{"formula": "TlHBr2", "sg": "I4/mcm", "case": "+4.5% shear strain between [110] and [001]", "xc": "HSE06 hybrid DFT", "calculated band gap [eV]": 3.45}
{"formula": "SrCaSe4", "sg": "C2/m", "xc": "r2SCAN meta-GGA", "calculated band gap [eV]": 0.00}
{"formula": "Ag5Co2S4Br", "sg": "I4mm", "case": "fixed Na5Co2S4Br cell", "xc": "GGA-PBEsol", "mean distance to the closest neighbouring atom [Å]": 2.489, "average distance from the Ag site to its first coordination shell [Å]": 3.081}
{"formula": "Ba5As3", "sg": "P63/mcm", "xc": "DFT-LDA", "density of electronic states g(E) within roughly 0.4 eV on either side of the Fermi level [states/eV per atom]": 0.396}
{"formula": "CdGePSb", "sg": "P1", "case": "P1 ordering, 58% unlike pairs", "xc": "HLE17", "calculated band gap [eV]": 0.00}
{"formula": "KLaSn2O6", "sg": "I-42m", "case": "(001) in-plane biaxial strain of -2%", "xc": "r2SCAN meta-GGA", "CBM effective mass [m₀]": 0.34}
{"formula": "Ta5Nb3", "sg": "Im-3m", "xc": "PET-OMat-S (machine-learned potential)", "E_form [eV/atom]": 0.00}
{"formula": "Ag2GeS3", "sg": "Cmc21", "case": "uniaxial strain ∥ [010]: -3.6%", "experiment": "unstrained Ag2GeS3 (Cmc21): volume = 22.06 Å³/atom (diffraction)", "xc": "r2SCAN meta-GGA", "V/N [Å^3/atom]": 22.1}